DFT results

- cubic SrF2, biaxially strained by -3.6% in the (001) plane: DFT (PBE) average volume per atom 16.3 A^3/atom [measured: unstrained SrF2 (Fm-3m): volume 16.26 Å³/atom (diffraction)]
- ScAuGe [P6_3mc, hexagonal], biaxially strained by +1% in the (0001) plane: PET-OMAD-S (machine-learned potential) average volume per atom 18.4 A^3/atom [measured: unstrained ScAuGe (P63mc): volume 18.34 Å³/atom (diffraction)]